Simulation summary

We ran GGA-PBEsol on AlGa2As3 (I-4m2, tetragonal) and found that its volume is 23.0 Å^3/atom.

When Ca2PBr (R-3m, rhombohedral) is calculated with GGA-PBEsol, the volume is 26.2 Å^3/atom.

When α-diplatinum silicide (-1% (001) biaxial strain) is calculated with DFT-LDA, the volume is 15.0 Å^3/atom. In the lab, unstrained Pt2Si (I4/mmm) shows a volume of 15.49 Å³/atom (diffraction).

We ran PET-OMAD-S+D3(BJ) (machine-learned potential) on delafossite CuScO2 (R-3m, rhombohedral) (at 5 GPa) and found that its volume is 11.9 Å^3/atom. In experiments on CuScO2 (R-3m) at ambient pressure, the volume is 12.75 Å³/atom (diffraction).